Computed values

With HSEsol, we obtain for ordered InP0.5As0.5 (Pm) (Pm atomic arrangement with 44% mixed pairs) a calculated E_gap of 0.80 eV.
With DFT (PBE), we obtain for MgZnO2 (P-4m2) (-2% biaxial strain in the (001) plane) a calculated E_gap of 1.89 eV. Experiment gives MgZnO2 (alloy, P63mc) a band gap of 4.5 eV (film).
Calculations on Co4NiSi10 (C2/m) (under uniaxial strain of -3.6% in the [010] direction) with optB88-vdW yield a calculated E_gap of 0.00 eV.
Calculations on Ni4Zn (R-3m) (under uniaxial strain of -2.4% in the [0001] direction) with DFT (PBE) yield a calculated E_gap of 0.00 eV.
Calculations on Ba2Sb (I4/mmm) (sheared by +1.8% between the [110] and [001] axes) with r²SCAN+rVV10 yield a calculated E_gap of 0.00 eV.
With hybrid DFT (HSE06), we obtain for MoSn2Se6 (C2/m) a calculated E_gap of 0.00 eV.
With HSEsol, we obtain for SbAlP2 (P-4m2) (cell parameters taken from GaAlP2) a calculated E_gap of 0.00 eV.
Calculations on B3 titanium carbide (cell parameters taken from TaC) with DFT (r2SCAN) yield a calculated E_gap of 0.73 eV.